Simulation summary

When Sr4Hf3TiO12 (P-1, #2) is calculated with r²SCAN, the volume is 13.2 A^3/atom.

When Li2Fe3F8 (P4_332, #212) is calculated with r2SCAN+U, the volume is 11.9 A^3/atom.

We ran r²SCAN on Li3Ir2In3 (R3m) and found that its volume is 16.4 A^3/atom.

We ran r²SCAN on Mg2CdTeSe2 (Cmc2_1, #36) and found that its volume is 29.2 A^3/atom.

We ran r²SCAN on ScZr3N4 (R-3m, #166) and found that its volume is 11.9 A^3/atom.

We ran r²SCAN on Hf6C (P-31m, #162) and found that its volume is 20.1 A^3/atom.

We ran HSE on ilmenite ZnSnO3 and found that its volume is 11.4 A^3/atom.

We ran vdW-DF-cx on InSiTe3 (P-31m) and found that its volume is 30.4 A^3/atom.

When Ca2Bi2Se5 (P-3m1, #164) is calculated with vdW-DF-cx, the volume is 27.2 A^3/atom.

When CdAuO2 (P-1) is calculated with HSEsol, the volume is 14.0 A^3/atom.

When Fe3B (Cmcm, #63) is calculated with r²SCAN, the volume is 9.9 A^3/atom.

We ran r²SCAN on SrHgSn (P63mc) and found that its volume is 29.3 A^3/atom.

When Sc2Mg2Ag (I4/mmm, #139) is calculated with r²SCAN, the volume is 22.0 A^3/atom.

When HoFe2Al (R-3m) is calculated with r²SCAN, the volume is 16.2 A^3/atom.

When TlInTe (P21/c) is calculated with r2SCAN+rVV10, the volume is 31.3 A^3/atom.

We ran r2SCAN+rVV10 on K2AuBi (Cmcm, #63) and found that its volume is 34.2 A^3/atom.

When Pb(SeH)I (P6_3mc, #186) is calculated with r2SCAN+rVV10, the volume is 30.8 A^3/atom.

We ran r2SCAN+rVV10 on Li2CdGeS4 (Pmn2_1, #31) and found that its volume is 21.0 A^3/atom. As measured, Li2CdGeS4 (Pmn21) has a volume of 21.10 Å³/atom (296 K, diffraction).

We ran r2SCAN+U on Mn(SeO3)2 (P2_1/c, #14) and found that its volume is 14.0 A^3/atom.

When Sb2I2F11 (C2, #5) is calculated with r2SCAN+rVV10, the volume is 17.2 A^3/atom.

When Sr3Zn2P4 (C2/m, #12) is calculated with r2SCAN+rVV10, the volume is 22.6 A^3/atom.

We ran GGA-PBEsol on DyCo2Ge2 (I4/mmm, #139) and found that its volume is 15.2 A^3/atom.

When La5Bi4Se (Immm, #71) is calculated with GGA-PBEsol, the volume is 33.7 A^3/atom.

We ran r²SCAN on Zn2SiO4-III (Pnma, #62) and found that its volume is 12.4 A^3/atom. Experiment gives Zn2SiO4 (R-3) a volume of 12.42 Å³/atom (diffraction).

We ran r2SCAN+rVV10 on Ti4CO5 (C2/m, #12) and found that its volume is 10.7 A^3/atom.

We ran r²SCAN on Pd7Ga (Fm-3m, #225) and found that its volume is 14.8 A^3/atom.

We ran r²SCAN on ordered Cs0.75Rb0.25O2 (I-42m, #121) and found that its volume is 24.3 A^3/atom.

We ran r²SCAN on inverse spinel Zn2SnO4 (Imma, #74) and found that its volume is 11.6 A^3/atom.

When Hf7Rh3 (P6_3mc, #186) is calculated with r²SCAN, the volume is 20.2 A^3/atom.

We ran r²SCAN on Ca3PdAu (P2_1/c, #14) and found that its volume is 27.2 A^3/atom.

When LiYCu2Ge2 (P-3m1, #164) is calculated with r²SCAN, the volume is 16.2 A^3/atom.

When AgIn3As2Te2 (P-4m2) is calculated with r²SCAN, the volume is 31.2 A^3/atom.